Crystal; Space group; System; Method; Remark; Result; observed
3R delafossite CuO2Y; -; -1.2% biaxial strain in the (10-10) plane; PET-OMAD-S (machine-learned potential); -; cell volume per atom 14.8 A^3/atom; -
Al4As5In2Sb; P3m1, trigonal; -; TASK; -; direction-averaged hole mass mh (harmonic mean) 0.305 m₀; -
Pb4S4TeZn; I4/m, tetragonal; -; hybrid DFT (HSE06); -; theoretical min. direct gap 1.759 eV; -
V3Ga; P63/mmc; -; DFT (r2SCAN); -; "density 6.784 g/cm^3; average nearest-neighbor distance 2.616 Å; length of lattice vector a 5.390 Å; cell length c 4.330 Å; ⟨d⟩ from the Ga site to its 12 NNs 2.699 Å"; V3Ga (Pm-3n): density = 6.64 g/cm³ (x-ray lattice parameters)
Bi4LiNb3O14; C2/c, monoclinic; -; hybrid DFT (HSE06); -; "theoretical min. direct gap 4.193 eV; direction-averaged hole mass mh (harmonic mean) 1.150 m₀"; band gap = 3.0 eV
C10H10O4Te2; P-1, triclinic; at 1 GPa; SG4; -; direction-averaged hole mass mh (harmonic mean) 1.114 m₀; -
AlCo3Sc2; P6_3/mmc, hexagonal; on the lattice of Sc2Co3In; PET-OMat-S (machine-learned potential); doubtful: it relaxed to a cell whose proportions differ from the given one's by over 8%; bulk modulus K 83 GPa; -
Rh5RuAl6; Cmmm; -; PET-OMat-S (machine-learned potential); -; "G_Hill 112.3 GPa; Young's modulus (Voigt–Reuss–Hill average) 282.1 GPa; Poisson's ratio from the Hill-averaged bulk and shear moduli 0.256; polycrystalline longitudinal elastic wave velocity vl 6.547 km s⁻¹; shear sound speed (polycrystalline) 3.750 km s⁻¹; elastic-constant Debye temperature TD 521.3 K"; -
MnOBr; Pmmn; -; r2SCAN+rVV10; -; net magnetization 1.33 Bohr magnetons per atom; -
As5Ga6P; C2, monoclinic; +3% uniaxial strain along [100]; DFT (LDA); -; theoretical band gap 0.20 eV; -
PbSnS2; Amm2; -1% biaxial strain in the (001) plane; DFT (r2SCAN); -; theoretical band gap 0.56 eV; unstrained PbSnS2 (Pnma): optical gap = 1.05 eV
MoNbRu4; C2/m, monoclinic; -; DFT-PBEsol; -; "DOS near EF (about ±0.2 eV) 1.196 states/eV per atom; G_Hill 78.45 GPa; Young's modulus (Voigt–Reuss–Hill average) 215.4 GPa; Poisson's ratio from the Hill-averaged bulk and shear moduli 0.373; polycrystalline longitudinal elastic wave velocity vl 5.855 km s⁻¹; shear sound speed (polycrystalline) 2.639 km s⁻¹"; -
C4Cl3CoO4Si; R3, rhombohedral; -; r2SCAN+D3(BJ); -; electron band mass 6.61 m₀; -
C11H12FAtN4O3; P1, triclinic; -; rVV10; doubtful: the cell isn't fully relaxed; cell volume per atom 10.1 A^3/atom; -
CoFeNi10Pd4; C2/m, monoclinic; -1% uniaxial strain along [010]; HSE03; -; net magnetization 0.93 Bohr magnetons per atom; -
NiPt2Ta; I-4m2, tetragonal; -; MACE-MPA-0 (machine-learned potential); -; bulk modulus K 268 GPa; -
HfSe4Ta; P-3m1, trigonal; on the lattice of TaPtSe4; v2-sregTM; -; DOS near EF (about ±0.2 eV) 0.413 states/eV per atom; -
B3GaN4; Imm2, orthorhombic; at 6 GPa; GFN1-xTB (tight binding); -; theoretical min. direct gap 1.267 eV; -
Hg2Mg2SSe3; R3m, rhombohedral; -0.75% uniaxial strain along [1-100]; PET-OMAD-S (machine-learned potential); -; "E(ε) − E(0) 0.181 meV per atom; uniaxial tensile stress (negative in compression) -0.286 GPa"; -
zincblende BeTe; -; +1.2% uniaxial strain along [110]; PET-MAD-S 1.6 (machine-learned potential); -; cell volume per atom 22.8 A^3/atom; -
Bi2CaHg2Na2; R-3m, rhombohedral; +2% biaxial strain in the (0001) plane; hybrid DFT (HSE06); -; theoretical band gap 0.00 eV; -
BGaNP; C2/m, monoclinic; -; HSE03; -; theoretical min. direct gap 2.549 eV; -
Ag2CuSn; P4/mmm, tetragonal; -; PET-OMat-S (machine-learned potential); -; "G_Hill 17.92 GPa; Young's modulus (Voigt–Reuss–Hill average) 50.03 GPa; elastic tensor component C11 102.2 GPa; elastic tensor component C12 89.58 GPa; elastic tensor component C13 66.03 GPa; elastic tensor component C33 88.98 GPa"; -
MnS; P4_2/mnm, tetragonal; at 7.5 GPa; DFT-PBEsol; -; cell volume per atom 16.9 A^3/atom; MnS (F-43m) at ambient pressure: volume = 21.95 Å³/atom (diffraction)
AlC2Fe6Sn; Fm-3m, cubic; -; MACE-MPA-0 (machine-learned potential); -; "polycrystalline longitudinal elastic wave velocity vl 6.781 km s⁻¹; shear sound speed (polycrystalline) 3.807 km s⁻¹; elastic-constant Debye temperature TD 565.4 K"; -
C4H12Br4FeAs; F-43m, cubic; -; SevenNet-l3i5+D3(BJ) (machine-learned potential); -; cell volume per atom 14.3 A^3/atom; -
AlCuGaLiSe4; Aem2, orthorhombic; -; DFT-PBEsol; -; ΔHf -0.73 eV atom⁻¹; -
KHgBr3; Pm-3m; -; optB88-vdW; -; cell volume per atom 34.6 A^3/atom; -
NiAgCu2; P2/m; -1% biaxial strain in the (100) plane; DFT (r2SCAN); -; "length of lattice vector a 4.495 Å; b-axis lattice constant 2.641 Å; cell length c 4.449 Å; density 9.720 g/cm^3; average nearest-neighbor distance 2.587 Å; smallest first-neighbour distance of nickel 2.587 Å"; -
CdSe; R-3m, rhombohedral; -; HSE06+D3; -; theoretical band gap 1.64 eV; CdSe (hexagonal, P63mc): band gap = 1.75 eV (293 K)
monoclinic FeNbO4; P2/c; -2% biaxial strain in the (001) plane; hybrid DFT (HSE06); -; theoretical band gap 3.06 eV; unstrained FeNbO4 (monoclinic, P2/c): optical gap = 2.04 eV (powder, diffuse reflectance)
GePt4Si2SnZr4; Pm, monoclinic; +2.4% uniaxial strain along [001]; DFT-PBEsol; doubtful; electron band mass 1.08 m₀; -